DFT results

formula	symmetry	system	theory	V/N [Å³ per atom]	experimental value
C4Ga2Hf3P	R3m, no. 160	-	PET-MAD-S 1.6 (machine-learned potential)	12.8	-
Se4Sn3Te2	P-3m1, no. 164	-	PBE+D3(BJ)	27.0	-
Ga2GeMgN4	I-4, no. 82	-0.75% biaxial strain in the (001) plane	GGA-PBE	12.0	-
Nb4C3Hf	P63/mmc	+3% biaxial strain in the (0001) plane	GGA-PBEsol	13.9	-
HfNbCN	R3m	-	RPBE	11.8	-
BiFe2LaO6	R3, no. 146	no spin	GGA-PBEsol	10.8	-
Cd3Sb2	Pn-3m, no. 224	-	PET-OMAD-S (machine-learned potential)	30.0	-
Li2TiO3 (lithium metatitanate)	C2/m, no. 12	C2/m order with 39% unlike pairs	GGA-PBE	10.2	Li2TiO3 (C2/c): volume 8.86 Å³/atom (diffraction)
O3-sodium cobalt oxide	-	+0.8% uniaxial strain along [1-100]	r²SCAN	9.3	-
rock-salt zirconium mononitride	-	+1.6% biaxial strain in the (001) plane	PET-OMAD-S (machine-learned potential)	12.1	unstrained ZrN (Fm-3m): volume 11.99 Å³/atom (diffraction)
Fe3CoB4	Pm	-2.25% biaxial strain in the (001) plane	PET-OMat-S (machine-learned potential)	7.7	-
GaNbC2	P63mc	-	WC	13.4	-
zeta′-Au5Sn	-	-1.5% biaxial strain in the (0001) plane	GGA-PBE	18.7	unstrained Au5Sn (R32): volume 17.88 Å³/atom (diffraction)
Zr3N4	Fd-3m	-	PET-OMat-S (machine-learned potential)	13.7	Zr3N4 (I-43d): volume 10.94 Å³/atom (diffraction)
Cd4SeTe3	Cm, no. 8	-1.2% biaxial strain in the (100) plane	r²SCAN	33.1	-
Al2AsP	Cm, no. 8	+0.8% biaxial strain in the (001) plane	PET-OMat-S (machine-learned potential)	22.4	-